Computed values

BiGa2N3 (space group P3m1) by PET-OMat-S (machine-learned potential) -> formation energy from the elements 0.02 eV per atom
CdVO3 (space group Cmcm) by PBE0 -> net magnetic moment μ 0.20 μ_B/atom [measured: CdVO3 (Pnma): net moment = 0.2 μB/atom (roughly, at 2 K, by SQUID magnetometry, on a polycrystal)]
PbZrS3 (space group Pnma), (010) plane strained biaxially by -3.6% by DFT-PBE -> mh* (harmonic average over directions) 0.768 mₑ, strain energy 12.53 meV atom⁻¹, half-trace of the in-plane stress tensor (compression negative) -2.386 GPa
K2ReF4Cl2 (space group P4/mmm), pressurized to 6 GPa by DFT (r2SCAN) -> near-Fermi-level density of states (DOS, window half-width ≈ 0.2 eV) 0.299 states/eV per atom, spin polarization around the Fermi energy -14.79 %, maximum local spin moment 1.889 Bohr magnetons
ordered Ge0.25Si0.75O2 (space group P3m1) by DFT (LDA) (remark: doubtful) -> mh* (harmonic average over directions) 1.694 mₑ
LaCrTeO6 (space group P-31c), +2.25% [11-20] uniaxial strain by hybrid DFT (HSE06) -> maximum local spin moment 2.853 Bohr magnetons
W2MoReS8 (space group P-6m2), at 2 GPa by rev-vdW-DF2 -> near-Fermi-level density of states (DOS, window half-width ≈ 0.4 eV) 0.289 states/eV per atom
Ag6GeCrS8 (space group Pm), (010) plane strained biaxially by +1% by DFT (LDA) (remark: doubtful: the gap is so narrow that the bands may be crossed or inverted) -> calculated minimum direct band gap 0.469 eV
Zr4NbN5 (space group Immm) by PET-OMat-S (machine-learned potential) -> volume per atom 11.9 Å³/atom
ScRh5 (space group P6/mmm) by DFT (r2SCAN) (remark: doubtful: it includes the strain energy of another functional's geometry) -> formation energy from the elements -0.20 eV per atom
elpasolite Rb2KBiF6 by DFT (LDA) -> volume per atom 20.1 Å³/atom [measured: volume = 20.56 Å³/atom (diffraction)]
VSnS2Se2 (space group P3m1) by DFT (LDA) (remark: doubtful) -> near-Fermi-level density of states (DOS, window half-width ≈ 0.2 eV) 0.293 states/eV per atom, spin polarization around the Fermi energy 66.98 %
InAlGa2N3P (space group Pm), (001) plane strained biaxially by -3% by SevenNet-0 (machine-learned potential) -> strain energy 13.65 meV atom⁻¹, half-trace of the in-plane stress tensor (compression negative) -5.034 GPa
MnTiO3-I, +2% [0001] uniaxial strain by DFT-PBEsol -> mean lateral strain ε_lat -0.508 %
ordered Sb2S1.5Te1.5 (space group C2/m), (100) plane strained biaxially by -0.75% by PBE+D3(BJ) -> volume per atom 28.0 Å³/atom
ordered In0.5Al0.5Sb (space group P3m1), -1% [11-20] uniaxial strain by DFT (r2SCAN) -> lowest zone-center optical phonon frequency (negative if imaginary) 39.72 cm⁻¹
TlPbI3 (space group Pm-3m), pressurized to 2 GPa by DFT-PBE -> mh* (harmonic average over directions) 0.093 mₑ
TiPtS2Se2 (space group P2/m), in the HfPtS2Se2 lattice by B3LYP -> calculated minimum direct band gap 1.390 eV
Ba2ZrSnO6 (space group P4/mmm), -1.5% [001] uniaxial strain by DFT-PBEsol -> lowest zone-center optical phonon frequency (negative if imaginary) 84.46 cm⁻¹, average ε∞ 4.749, zero-frequency electronic refractive index (directional average) 2.179, refractive index difference ne − no 0.005
Ga3Al2BN6 (space group P3m1) by DFT-PBE -> volume per atom 10.5 Å³/atom
SnSc2Te4, sheet by DFT-PBE -> electron affinity χ 4.51 eV
Tl2Ga2SbBi3 (space group Pm) by DFT-PBE -> calculated energy gap 0.00 eV
NaLaTi2Se6 (space group P4/mmm) by MACE-MPA-0 (machine-learned potential) -> formation energy from the elements -1.18 eV per atom
NaLaScNbO6 (space group C2/m), +3% uniaxial strain along [100], other dimensions held by DFT (r2SCAN) (remark: doubtful) -> mh* (harmonic average over directions) 3.622 mₑ
P2O2S (space group I4/mmm) by MACE-MPA-0 (machine-learned potential) (remark: without LO-TO splitting) -> top zone-centre optical mode 398 cm⁻¹
ordered Ga0.75Al0.25As0.75Sb0.25 (space group Amm2) by GFN1-xTB (tight binding) -> lowest zone-center optical phonon frequency (negative if imaginary) 22.03 cm⁻¹
PtNi2 (space group P2/m), (001) plane strained biaxially by +0.5% by PET-OMat-S (machine-learned potential) -> strain energy 0.786 meV atom⁻¹, half-trace of the in-plane stress tensor (compression negative) 1.968 GPa
TaNbO5 (space group P21/m), -4.5% biaxial strain in the (001) plane by DFT-PBE -> calculated energy gap 1.55 eV
Mg2Cd2SeTe3 (space group Fmm2), +1.6% biaxial strain in the (001) plane by DFT-PBEsol (remark: doubtful) -> average ε∞ 6.828, zero-frequency electronic refractive index (directional average) 2.613
PdAuAg6 (space group P4/mmm), -0.8% biaxial strain in the (001) plane by WC -> near-Fermi-level density of states (DOS, window half-width ≈ 0.2 eV) 0.227 states/eV per atom
W2MoSe9 (space group Cmmm) by revTPSS -> near-Fermi-level density of states (DOS, window half-width ≈ 0.4 eV) 0.759 states/eV per atom
CuO (space group P42/mmc), applied [110]–[001] shear of +3% by PW91 -> near-Fermi-level density of states (DOS, window half-width ≈ 0.2 eV) 0.562 states/eV per atom, average Fermi velocity 2.917 10⁵ m/s